Computed values

Mg3Zr (P-6m2) by r2SCAN-L -> electronic density of states near the Fermi level (within about 0.2 eV) 0.601 states/eV per atom, average electron speed at the Fermi level 4.261 10⁵ m/s
ZrInAl$_2$ (#119) by HISS -> electronic density of states near the Fermi level (within about 0.2 eV) 0.262 states/eV per atom, average electron speed at the Fermi level 8.056 10⁵ m/s
HfTiMnIr (P4mm) by HSE -> electronic density of states near the Fermi level (within about 0.2 eV) 0.107 states/eV per atom, G$_H$ 126.5 GPa, Young's modulus (Voigt–Reuss–Hill average) 317.2 GPa, C11 418.0 GPa, C12 107.3 GPa, C13 114.0 GPa
Zr$_2$AgSi (#123), lattice fixed to that of Zr$_2$AgAl by r2SCAN+rVV10 -> electronic density of states near the Fermi level (within about 0.2 eV) 0.764 states/eV per atom, average electron speed at the Fermi level 3.762 10⁵ m/s
ThCr2Si2-type LaNi$_2$As$_2$, +1.5% isotropic strain within the (001) plane by LDA -> electronic density of states near the Fermi level (within about 0.2 eV) 0.389 states/eV per atom, energy relative to the unstrained structure 3.874 meV per atom, average in-plane stress (tensile positive) 2.694 GPa
B2 MnPd by SCAN (remark: not the ground state) -> electronic density of states near the Fermi level (within about 0.2 eV) 0.506 states/eV per atom, spin polarization near the Fermi level -46.45 %, largest local magnetic moment (spin contribution) 4.149 μ_B; vs expt.: MnPd (CuAuI type, P4/mmm): ordered moment = 4.4 μB (for Mn, 298 K, neutron diffraction)
NbNi$_2$ (#71), +3.6% isotropic strain within the (001) plane by LDA+SOC -> electronic density of states near the Fermi level (within about 0.2 eV) 0.754 states/eV per atom, average electron speed at the Fermi level 3.434 10⁵ m/s
ZrHfN2 (P-6m2) by BLYP -> electronic density of states near the Fermi level (within about 0.2 eV) 0.260 states/eV per atom
NbTiSi (I4/mmm), on the lattice of HfTiSi by GGA-PBEsol -> electronic density of states near the Fermi level (within about 0.2 eV) 0.735 states/eV per atom
hexagonal MnCoGe by HSEsol -> electronic density of states near the Fermi level (within about 0.2 eV) 0.247 states/eV per atom, spin polarization near the Fermi level -16.72 %, largest local magnetic moment (spin contribution) 3.886 μ_B; vs expt.: ordered moment = 2.4 μB (hexagonal Ni2In-type, for Mn, NMR)
Ir$_2$CdAl (#123), lattice fixed to that of Ir$_2$ZnAl by HSE -> electronic density of states near the Fermi level (within about 0.2 eV) 0.193 states/eV per atom
Ge$_3$S$_2$Se$_3$Te (#156), lattice fixed to that of Hf$_3$S$_2$Se$_3$Te by GGA-PBEsol -> electronic density of states near the Fermi level (within about 0.2 eV) 0.440 states/eV per atom
TiVRu$_2$Si$_4$ (#123), lattice fixed to that of TiVNi$_2$Si$_4$ by GGA-PBEsol -> electronic density of states near the Fermi level (within about 0.2 eV) 0.719 states/eV per atom, spin polarization near the Fermi level 8.29 %, largest local magnetic moment (spin contribution) 0.520 μ_B
Pd6InSb (P-6m2) by HSE -> electronic density of states near the Fermi level (within about 0.2 eV) 0.290 states/eV per atom
RhPt$_2$Ge$_2$ (#164) by LDA (VWN) -> electronic density of states near the Fermi level (within about 0.2 eV) 0.562 states/eV per atom
Ru$_2$Ti$_2$CN (#6) by GGA-PBEsol (remark: doubtful: it relaxed to a cell whose proportions differ from the given one's by over 8%) -> electronic density of states near the Fermi level (within about 0.2 eV) 0.708 states/eV per atom, G$_H$ 105.9 GPa, Young's modulus (Voigt–Reuss–Hill average) 279.5 GPa, polarization-averaged intraband plasma energy 2.629 eV, orientationally averaged ρλ figure of merit 16.20 10⁻¹⁶ Ω m², Poisson's ratio ν$_H$ in the Hill approximation 0.320
NiAs-type SnCu, under +1.5% shear between [0001] and [11$\bar{2}$0] by rMS-RPBEl -> electronic density of states near the Fermi level (within about 0.2 eV) 0.327 states/eV per atom, average electron speed at the Fermi level 11.64 10⁵ m/s, energy relative to the unstrained structure 0.636 meV per atom, shear stress 0.763 GPa
Ni2AuAl (P4/mmm) by GGA-PBEsol (remark: doubtful: the average over energy may be far from the value at the Fermi level itself, and can even change the other way) -> electronic density of states near the Fermi level (within about 0.2 eV) 0.383 states/eV per atom
Ti$_2$NiAl$_3$ (#166) by HSE -> electronic density of states near the Fermi level (within about 0.2 eV) 0.603 states/eV per atom, G$_H$ 103.0 GPa, Young's modulus (Voigt–Reuss–Hill average) 247.8 GPa, C11 272.0 GPa, C12 52.45 GPa, C13 77.66 GPa
V$_4$FeW$_3$ (#229), under +1.8% shear between [110] and [001] by r²SCAN -> electronic density of states near the Fermi level (within about 0.2 eV) 0.470 states/eV per atom, energy relative to the unstrained structure 1.035 meV per atom, shear stress 1.440 GPa
copper monoxide (#131), uniaxial strain ε = +2.4% along [001] by LDA -> electronic density of states near the Fermi level (within about 0.2 eV) 0.561 states/eV per atom, average electron speed at the Fermi level 3.010 10⁵ m/s, energy relative to the unstrained structure 4.558 meV per atom, σ$_{uniaxial}$ (tensile > 0) 5.935 GPa
IrPtNiSi3 (R3m), lattice fixed to that of CoPtNiSi3 by optB88-vdW -> electronic density of states near the Fermi level (within about 0.2 eV) 0.435 states/eV per atom
Mg2RuIn (P63/mmc) by vdW-DF-cx -> electronic density of states near the Fermi level (within about 0.2 eV) 0.544 states/eV per atom
Ca$_2$AuIn$_3$ (#8) by HSE -> electronic density of states near the Fermi level (within about 0.2 eV) 0.304 states/eV per atom